Task: estimate the GFN1-xTB (tight binding) result for monoclinic ordered NiGe0.25Si0.75 (Pm) (remark: doubtful: it relaxed to a cell whose proportions differ from the given one's by over 8%; without LO-TO splitting).
Answer: highest Γ-point phonon frequency 296 cm^-1

Task: estimate the HSEsol result for rhombohedral AlO3V (R3c) (spins alternating (0001) planes).
Answer: theoretical bandgap 3.07 eV

Q: What does RPBE give for cubic O3SrTi (Pm-3m) (on the lattice of SrNbO3)?
A: The theoretical lowest direct band-gap energy E_dir is 2.126 eV.
Experimentally, unstrained O3SrTi (perovskite, Pm-3m) has a smallest direct gap of 3.75 eV (ellipsometry).

Q: What does SevenNet-0 (machine-learned potential) give for cubic ordered Cd0.5Mg0.5Ga2O4 (F-43m) (-2% biaxial strain in the (001) plane)?
A: The E_strained − E_unstrained is 4.286 meV per atom and the mean biaxial stress (tension positive) is -3.059 GPa.